Simulation summary

1. HfMo3O6 (P-1): r2SCAN meta-GGA V/N 11.7 A^3/atom
2. Ge3O5 (Pmn21): r2SCAN meta-GGA V/N 11.1 A^3/atom
3. YInHfTe5 (Pm): r2SCAN+rVV10 V/N 33.3 A^3/atom
4. SrCu4As2 (R-3m): r2SCAN meta-GGA V/N 16.8 A^3/atom; vs observed: volume = 17.08 Å³/atom (diffraction)
5. SrMo2O6 (P4/m): r2SCAN meta-GGA V/N 12.9 A^3/atom
6. B-vanadium pentoxide: r2SCAN+rVV10 V/N 10.1 A^3/atom; vs observed: V2O5 (Pmmn): volume = 12.91 Å³/atom (diffraction)
7. SF2 (sulfur difluoride) (P42/mnm): r2SCAN+rVV10 V/N 20.4 A^3/atom
8. TiNb2O6 (P321): r2SCAN meta-GGA V/N 11.2 A^3/atom
9. Na6Li6Hf4Ti3S18 (P-1): r2SCAN meta-GGA V/N 19.1 A^3/atom
10. CuWF8 (P-1): r2SCAN+rVV10 V/N 13.1 A^3/atom
11. V2Au3P3 (C2/m): r2SCAN+rVV10 V/N 15.1 A^3/atom
12. Ag2InGe (Cmcm): r2SCAN meta-GGA V/N 20.4 A^3/atom
13. Mg19Al2V6O28 (R3): r2SCAN+U V/N 9.6 A^3/atom
14. GaSe (gallium selenide) (I-4): vdW-DF-cx V/N 22.6 A^3/atom; vs observed: GaSe (P63/mmc): volume = 24.13 Å³/atom (diffraction)
15. HfSi2N4 (Pnma): r2SCAN+rVV10 V/N 11.7 A^3/atom
16. PdGa2Se4 (I-42d): r2SCAN+rVV10 V/N 26.2 A^3/atom